As4 Cl1 Cs1 O6 (space group P6/mmm, hexagonal) by HSE06+D3 → volume 19 Å³ per atom
Ga1 Nb2 Si3 Zr3 (space group P63/mcm, hexagonal) by r²SCAN → volume 17 Å³ per atom
Al2 O7 Rh2 Zn1 (space group R3m, rhombohedral) by r²SCAN → volume 10 Å³ per atom
As4 Be4 Ca1 Sr1 (space group P-3m1, trigonal) by r2SCAN+rVV10 → volume 18 Å³ per atom
B2 O9 S2 (space group C2, monoclinic) by r2SCAN+rVV10 → volume 10 Å³ per atom
Ge3 Si2 Te5 (space group Cm, monoclinic) by r²SCAN → volume 27 Å³ per atom
B6 Ba1 Ni12 (space group R-3m, rhombohedral) by r²SCAN → volume 10 Å³ per atom; vs measured: volume = 10.65 Å³/atom (diffraction)
cubic SrCrO3 by r2SCAN+U → volume 11 Å³ per atom
Cd2 Cs2 O3 (space group P21/m, monoclinic) by r2SCAN+rVV10 → volume 21 Å³ per atom
C6 Ca2 Ga1 Pt1 (space group P-6m2, hexagonal) by r²SCAN → volume 14 Å³ per atom
Cl1 O1 Ti1 (space group Pmmn, orthorhombic) by r2SCAN+D4 → volume 17 Å³ per atom; vs measured: volume = 17.06 Å³/atom (diffraction)
Bi1 Cl1 S1 (space group Pnma, orthorhombic) by r2SCAN+rVV10 → volume 27 Å³ per atom; vs measured: volume = 25.79 Å³/atom (diffraction)